{"compound": "MnFe2Ni9", "space_group": "P-3m1", "system": "(0001)-plane biaxial strain: -0.75%", "method": "DFT (PBEsol)", "lattice constant a [Å]": 4.905, "cell length c [Å]": 6.083, "theoretical density [g/cm3]": 9.105, "mean nearest-neighbour distance [Å]": 2.447, "distance from iron to the closest atom in its first coordination shell [Å]": 2.453, "maximum first-shell Fe–neighbour separation r_max [Å]": 2.468}
{"compound": "CuGaAsBr", "space_group": "I212121", "system": "-0.75% uniaxial strain along [100]", "method": "DFT (PBE)", "lattice constant a [Å]": 5.803, "cell length b [Å]": 5.988, "cell length c [Å]": 11.44, "theoretical density [g/cm3]": 4.812, "mean nearest-neighbour distance [Å]": 2.445, "distance from copper to the closest atom in its first coordination shell [Å]": 2.352}
{"compound": "ordered Ga0.25Al0.75N", "space_group": "P3m1", "system": "(0001)-plane biaxial strain: -1.5%", "method": "DFT (PBEsol)", "lattice constant a [Å]": 3.083, "cell length c [Å]": 10.16, "theoretical density [g/cm3]": 4.103, "mean nearest-neighbour distance [Å]": 1.887, "distance from aluminum to the closest atom in its first coordination shell [Å]": 1.880, "maximum first-shell Al–neighbour separation r_max [Å]": 1.896}
{"compound": "ScCu2", "space_group": "I4/mmm", "method": "DFT (PBE)", "lattice constant a [Å]": 3.314, "cell length c [Å]": 8.371, "theoretical density [g/cm3]": 6.215, "mean nearest-neighbour distance [Å]": 2.697, "distance from scandium to the closest atom in its first coordination shell [Å]": 2.739, "maximum first-shell Sc–neighbour separation r_max [Å]": 2.754}
{"compound": "ordered ZnSe0.5Te0.5", "space_group": "P3m1", "method": "DFT (PBEsol)", "lattice constant a [Å]": 4.135, "cell length c [Å]": 6.796, "theoretical density [g/cm3]": 5.566, "mean nearest-neighbour distance [Å]": 2.492, "distance from zinc to the closest atom in its first coordination shell [Å]": 2.443, "maximum first-shell Zn–neighbour separation r_max [Å]": 2.630}
{"compound": "LiHS", "space_group": "Pmc2_1", "system": "uniaxial strain ∥ [010]: -3%", "measured": "LiHS (Pmc21): a = 6.149, b = 3.938, c = 7.834 Å (diffraction, on the paper's own axes); unstrained LiHS (P42/mmc): density = 1.38 g/cm³", "method": "DFT (PBEsol)", "lattice constant a [Å]": 6.182, "cell length b [Å]": 3.747, "cell length c [Å]": 7.712, "theoretical density [g/cm3]": 1.488, "mean nearest-neighbour distance [Å]": 1.719, "distance from hydrogen to the closest atom in its first coordination shell [Å]": 1.359}
{"compound": "SrIn2As2", "space_group": "P6_3/mmc", "system": "uniaxial strain ∥ [11-20]: -2.4%", "measured": "unstrained SrIn2As2 (hexagonal EuIn2P2 type, P63/mmc): a = 4.222, c = 18.11 Å (single crystal, 200 K, single-crystal X-ray diffraction)", "method": "DFT (r2SCAN)", "lattice constant a [Å]": 4.244, "cell length c [Å]": 18.33, "theoretical density [g/cm3]": 5.506, "mean nearest-neighbour distance [Å]": 2.788, "distance from indium to the closest atom in its first coordination shell [Å]": 2.700, "maximum first-shell In–neighbour separation r_max [Å]": 2.791}
{"compound": "ordered ZnS0.8Se0.2", "space_group": "R3m", "method": "DFT (PBE)", "lattice constant a [Å]": 3.891, "cell length c [Å]": 47.77, "theoretical density [g/cm3]": 4.249, "mean nearest-neighbour distance [Å]": 2.368}
{"compound": "NiIrSi2", "space_group": "P21", "system": "at 12 GPa", "method": "DFT (PBEsol)", "lattice constant a [Å]": 4.478, "cell length b [Å]": 4.583, "cell length c [Å]": 4.559, "theoretical density [g/cm3]": 10.90, "mean nearest-neighbour distance [Å]": 2.342, "average of the 13 shortest interatomic distances from the Ir site [Å]": 2.620}
{"compound": "Bi2WO6", "space_group": "Aea2", "measured": "Bi2WO6 (Aea2): a = 5.461 Å (nanostructure, powder XRD, on the paper's own axes); Bi2WO6 (Pca21): density = 9.5 g/cm³", "method": "DFT (PBEsol)", "lattice constant a [Å]": 5.468, "cell length b [Å]": 16.55, "cell length c [Å]": 5.471, "theoretical density [g/cm3]": 9.363, "mean nearest-neighbour distance [Å]": 2.001}
{"compound": "In2ZrN2S2", "space_group": "P-6m2", "method": "DFT (PBE)", "lattice constant a [Å]": 3.583, "cell length c [Å]": 11.43, "theoretical density [g/cm3]": 5.397, "mean nearest-neighbour distance [Å]": 2.424, "distance from zirconium to the closest atom in its first coordination shell [Å]": 2.068, "maximum first-shell Zr–neighbour separation r_max [Å]": 2.068}
{"compound": "Ti6C5N", "space_group": "C2/m", "method": "DFT (LDA)", "lattice constant a [Å]": 5.199, "cell length b [Å]": 9.008, "cell length c [Å]": 5.199, "theoretical density [g/cm3]": 5.227, "mean nearest-neighbour distance [Å]": 2.119, "conventional unit cell angle β [deg]": 109.5}
{"compound": "CdHgAsCl", "space_group": "P3m1", "system": "under 0.5 GPa pressure", "method": "DFT (PBE)", "lattice constant a [Å]": 4.506, "cell length c [Å]": 7.045, "theoretical density [g/cm3]": 5.675, "mean nearest-neighbour distance [Å]": 2.630}
{"compound": "AgIn", "space_group": "C2/m", "system": "(001)-plane biaxial strain: -1.5%", "method": "DFT (r2SCAN)", "lattice constant a [Å]": 4.913, "cell length b [Å]": 3.632, "cell length c [Å]": 4.902, "theoretical density [g/cm3]": 8.925, "mean nearest-neighbour distance [Å]": 2.861, "distance from indium to the closest atom in its first coordination shell [Å]": 2.861}
{"compound": "Mg2CdZn2O5", "space_group": "R3m", "system": "uniaxial strain ∥ [0001]: -1.5%", "method": "DFT (r2SCAN)", "lattice constant a [Å]": 3.292, "cell length c [Å]": 40.19, "theoretical density [g/cm3]": 4.909, "mean nearest-neighbour distance [Å]": 1.974, "distance from oxygen to the closest atom in its first coordination shell [Å]": 1.939, "maximum first-shell O–neighbour separation r_max [Å]": 2.203}
{"compound": "CoP4", "space_group": "Immm", "system": "under 12 GPa pressure", "method": "DFT (PBEsol)", "lattice constant a [Å]": 3.085, "cell length b [Å]": 4.641, "cell length c [Å]": 8.779, "theoretical density [g/cm3]": 4.830, "mean nearest-neighbour distance [Å]": 2.284, "distance from cobalt to the closest atom in its first coordination shell [Å]": 2.284}
{"compound": "Co3NiSi8", "space_group": "Pmmm", "system": "+3% uniaxial strain along [100]", "method": "DFT (PBE)", "lattice constant a [Å]": 3.907, "cell length b [Å]": 5.274, "cell length c [Å]": 7.605, "theoretical density [g/cm3]": 4.877, "mean nearest-neighbour distance [Å]": 2.313, "distance from nickel to the closest atom in its first coordination shell [Å]": 2.354}
{"compound": "cubic perovskite SrFeO3", "space_group": "Pm-3m", "system": "spins ferromagnetic", "measured": "SrFeO3 (perovskite type, Pm-3m): a = 3.869 Å; SrFeO3 (perovskite, Pm-3m): density = 5.488 g/cm³ (from unit-cell volume)", "method": "DFT (PBEsol)", "lattice constant a [Å]": 3.795, "theoretical density [g/cm3]": 5.816, "mean nearest-neighbour distance [Å]": 2.055}
{"compound": "ordered Al1.5Ga0.5O3", "space_group": "R3", "system": "(0001)-plane biaxial strain: +2%", "method": "DFT (PBEsol)", "lattice constant a [Å]": 4.929, "cell length c [Å]": 12.98, "theoretical density [g/cm3]": 4.501, "mean nearest-neighbour distance [Å]": 1.896, "distance from oxygen to the closest atom in its first coordination shell [Å]": 1.889, "maximum first-shell O–neighbour separation r_max [Å]": 2.114}
{"compound": "Ge2Si", "space_group": "P3m1", "method": "DFT (PBE)", "lattice constant a [Å]": 3.980, "cell length c [Å]": 19.71, "theoretical density [g/cm3]": 4.258, "mean nearest-neighbour distance [Å]": 2.432}
{"compound": "Zr4GeSb7", "space_group": "Pm", "system": "+0.8% biaxial strain in the (001) plane", "method": "DFT (r2SCAN)", "lattice constant a [Å]": 7.391, "cell length b [Å]": 4.018, "cell length c [Å]": 9.619, "theoretical density [g/cm3]": 7.498, "mean nearest-neighbour distance [Å]": 2.953, "distance from germanium to the closest atom in its first coordination shell [Å]": 2.805}
{"compound": "ordered Mg0.25Cd0.75O", "space_group": "P3m1", "system": "uniaxial strain ∥ [0001]: -0.5%", "method": "DFT (LDA)", "lattice constant a [Å]": 3.472, "cell length c [Å]": 11.26, "theoretical density [g/cm3]": 6.008, "mean nearest-neighbour distance [Å]": 2.085, "distance from cadmium to the closest atom in its first coordination shell [Å]": 2.150, "maximum first-shell Cd–neighbour separation r_max [Å]": 2.181}
{"compound": "TiSi", "space_group": "Cmmm", "measured": "TiSi (Pnma): density = 4.21 g/cm³ (X-ray)", "method": "DFT (PBEsol)", "lattice constant a [Å]": 3.616, "cell length b [Å]": 4.128, "cell length c [Å]": 3.786, "theoretical density [g/cm3]": 4.464, "mean nearest-neighbour distance [Å]": 2.618}
{"compound": "Rb4CuPBr3", "space_group": "P-6m2", "system": "under 1 GPa pressure", "method": "DFT (PBE)", "lattice constant a [Å]": 9.827, "cell length c [Å]": 4.234, "theoretical density [g/cm3]": 3.170, "mean nearest-neighbour distance [Å]": 3.074, "distance from copper to the closest atom in its first coordination shell [Å]": 2.117, "maximum first-shell Cu–neighbour separation r_max [Å]": 2.117}